First-principles data

* Sr₃Ca₃IrPt₂ (#189): r2SCAN volume 27.5 Å^3/atom
* Be-doped GaAs (10^18.03 cm⁻³) grown at 600 °C with an anion share of 0.5: r²SCAN (remark: an upper limit) base-10 logarithm of the compensating charge per cubic centimeter 12
* CsAsO₂ (#57), (100) facet: r²SCAN+rVV10 surface energy per unit area 0.15 J m⁻²
* K2NiF4-type Cs2CdCl4 (I4/mmm): DD-RSH-CAM with spin-orbit coupling computed minimum direct energy gap less the fundamental gap with the dielectric-dependent range-separated hybrid DD-RSH-CAM 0.33 eV
* KTiO₂ (#166), (0001) facet: PBE surface energy per unit area 0.22 J m⁻²
* HfFe2Si2 (I4/mmm): r2SCAN ρ 8.21 g/cc, energy relative to competing phases 40 meV per atom, cohesive energy of the solid 5.50 eV per atom, D(E_F) 0.26 per eV per atom
* Sc2Ir3Si (P63/mmc): r2SCAN formation energy -1.06 eV per atom
* RbIrGe (P4/nmm): PBE net magnetization 0.00 μ_B/atom
* CaMgSn₂O₆ (#146): r²SCAN+rVV10 net magnetization 0.00 μ_B/atom
* CsCl-type LaAg: r2SCAN volume 27.8 Å^3/atom; vs measured: volume = 26.58 Å³/atom (diffraction)
* CsTl2TaTe4 (I-42m): r²SCAN+rVV10 net magnetization 0.00 μ_B/atom
* Cu/Ir/Pd(111) at −0.2% strain, 190 °C: RPBE minimum energy change for swapping with a second-layer atom 0.35 eV, CO adsorption energy E_ads -0.899 eV
* rhombohedral LaAlO3 (R-3c): r2SCAN total (electronic + ionic) dielectric constant 26.9; vs measured: static permittivity = 24 (pseudocubic)
* ThPt3Al2 (P6/mmm), (10-10) surface: r²SCAN+rVV10 surface energy per unit area 1.98 J m⁻²
* Ba₂YBiO₆ (#148): r2SCAN ρ 7.00 g/cc, energy relative to competing phases -92 meV per atom, cohesive energy of the solid 5.43 eV per atom
* KSiHS (Pnma), (101) surface: r²SCAN+rVV10 IP 3.19 eV